Calculated properties

Rh2O3(II)-type aluminum oxide | r²SCAN | electronic dielectric permittivity ε_el (r2SCAN meta-GGA): 3.18 [measured: Al2O3 (amorphous): electronic permittivity 3.2]
In4Hf3O12 [R3] | r²SCAN | electronic dielectric permittivity ε_el (r2SCAN meta-GGA): 4.41
magnesium metagermanate [C222_1] | r²SCAN | electronic dielectric permittivity ε_el (r2SCAN meta-GGA): 2.68
α-carbon tetrafluoride | r²SCAN | electronic dielectric permittivity ε_el (r2SCAN meta-GGA): 1.69
LiTlBr4 [P21/c] | r²SCAN | electronic dielectric permittivity ε_el (r2SCAN meta-GGA): 3.97
bismuth oxyfluoride [P2_13] | r²SCAN | electronic dielectric permittivity ε_el (r2SCAN meta-GGA): 4.27
AlVO4-type aluminium phosphate | r²SCAN | electronic dielectric permittivity ε_el (r2SCAN meta-GGA): 2.70 [measured: AlPO4 (P3221): electronic permittivity 2.35 (along c, optical value quoted from Weber's handbook)]